Calculated properties

| formula | space group | case | method | calculated lowest direct bandgap [eV] | experiment |
|---|---|---|---|---|---|
| ordered In₀.₅Ga₀.₅N (0 1 0) | No. 26 | d_slab = 17.5 Å | GGA-PBEsol | 0.483 | In0.5Ga0.5N (alloy, wurtzite, P63mc): band gap 1.75 eV (film, 295 K, optical absorption) |